Q: What does PBE give for CaHgIn10 in P6/mmm?
A: The heat of formation is 0.01 eV/atom.

Task: estimate the PBEsol result for hexagonal La$_2$O$_3$ in P6/mmm.
Answer: heat of formation -3.24 eV/atom
Experiment gives La2O3 (P-3m1) a formation enthalpy of -1793 kJ/mol (298 K, combustion calorimetry).

Q: What does PBEsol give for tetragonal Ni$_4$CoSi$_{10}$ in I4/m?
A: The heat of formation is -0.50 eV/atom.

Task: estimate the LDA result for wurtzite AlP.
Answer: heat of formation -0.60 eV/atom
Measurements on AlP (zincblende, F-43m) find a formation enthalpy of -164.4 kJ/mol (298.15 K).

Task: estimate the PBE+D4 result for monoclinic AlGa$_4$AsPSb$_3$ in Cm (remark: doubtful: it includes the strain energy of another functional's geometry).
Answer: heat of formation -0.19 eV/atom

Q: What does SevenNet-l3i5 (machine-learned potential) give for trigonal Mn$_2$ZnTe$_3$ in P$\bar{3}$m1 (remark: doubtful: it relaxed to a cell whose proportions differ from the given one's by over 8%)?
A: The heat of formation is -0.13 eV/atom.

Task: estimate the PET-OMat-S (machine-learned potential) result for CoAg2Cu in R3m.
Answer: heat of formation 0.24 eV/atom

Task: estimate the PBEsol result for trigonal Ga$_2$PbH$_2$ in P$\bar{3}$m1.
Answer: heat of formation 0.17 eV/atom

Task: estimate the r2SCAN+rVV10 result for hexagonal GeC$_{11}$ in P$\bar{6}$m2 (remark: doubtful: it includes the strain energy of another functional's geometry).
Answer: heat of formation 0.93 eV/atom

Task: estimate the MACE-MPA-0 (machine-learned potential) result for tetragonal NiMn$_3$N in P$\bar{4}$m2 (remark: doubtful).
Answer: heat of formation -0.23 eV/atom

Task: estimate the PBE result for a two-dimensional (2D) nanosheet of ZrSeTe.
Answer: heat of formation -1.02 eV/atom

Task: estimate the r2SCAN result for tetragonal Sb$_2$Sr$_2$CaCu$_2$O$_8$ in I4/mmm (remark: doubtful: it includes the strain energy of another functional's geometry).
Answer: heat of formation -1.79 eV/atom

Task: estimate the rev-vdW-DF2 result for monoclinic PtHfSe$_4$ in P2/m.
Answer: heat of formation -0.78 eV/atom

Task: estimate the revTPSS result for trigonal InBNSb in P3m1 (remark: doubtful: it includes the strain energy of another functional's geometry).
Answer: heat of formation 0.20 eV/atom

Q: What does PET-OMat-S (machine-learned potential) give for SnSi7C8 in P3m1?
A: The heat of formation is -0.05 eV/atom.

Q: What does WC give for monoclinic Al$_2$ScYN$_4$ in C2/m (remark: doubtful: it includes the strain energy of another functional's geometry)?
A: The heat of formation is -1.49 eV/atom.

Q: What does LDA give for Fe2Co4InPb in R-3m (remark: doubtful: it includes the strain energy of another functional's geometry)?
A: The heat of formation is 0.25 eV/atom.

Task: estimate the PBE result for AuNi2Sn in Ama2 (remark: doubtful: it includes the strain energy of another functional's geometry).
Answer: heat of formation -0.01 eV/atom

Q: What does PBE give for tetragonal Sn$_3$CdO$_4$ in P4mm (remark: doubtful: it includes the strain energy of another functional's geometry)?
A: The heat of formation is -1.02 eV/atom.

Q: What does PBE give for rhombohedral Ta$_5$Zr$_3$C$_8$ in R$\bar{3}$m (remark: doubtful: it includes the strain energy of another functional's geometry)?
A: The heat of formation is -0.82 eV/atom.

Q: What does PBE+SOC give for TaW2Mo in F-43m?
A: The heat of formation is -0.10 eV/atom.

Q: What does r2SCAN give for tetragonal ZrSc$_2$BaO$_6$ in P4/mmm?
A: The heat of formation is -3.18 eV/atom.

Task: estimate the PBEsol result for monoclinic Ga$_2$InAs$_3$ in Pm (Pm configuration, 50% heteroatomic pairs).
Answer: heat of formation -0.25 eV/atom

Task: estimate the PBEsol result for tetragonal Pd$_4$ZrSrSi$_4$ in P4mm (remark: doubtful: it includes the strain energy of another functional's geometry).
Answer: heat of formation -0.75 eV/atom

Q: What does PET-OMAD-S+D3(BJ) (machine-learned potential) give for ZnGa2S4 in R-3m?
A: The heat of formation is -0.77 eV/atom.

Q: What does PBE give for hexagonal Ni$_{10}$ZrCa in P6/mmm?
A: The heat of formation is -0.20 eV/atom.

Task: estimate the PBE result for monoclinic Sn$_2$Si$_2$SO$_7$ in Cm.
Answer: heat of formation -1.69 eV/atom

Q: What does PBE give for IrCuAl2 in P4/mmm?
A: The heat of formation is -0.56 eV/atom.

Task: estimate the PBEsol result for tetragonal NbZrPb$_2$O$_6$ in P4mm (remark: doubtful: it includes the strain energy of another functional's geometry).
Answer: heat of formation -2.28 eV/atom

Task: estimate the PBE result for rhombohedral InSc$_3$YN$_5$ in R3m.
Answer: heat of formation -1.37 eV/atom

Q: What does PBEsol give for tetragonal Ni$_2$ThGe$_2$ in P4/nmm?
A: The heat of formation is -0.79 eV/atom.

Q: What does rev-vdW-DF2 give for orthorhombic SnWS$_4$ in Pmn2$_1$?
A: The heat of formation is -0.53 eV/atom.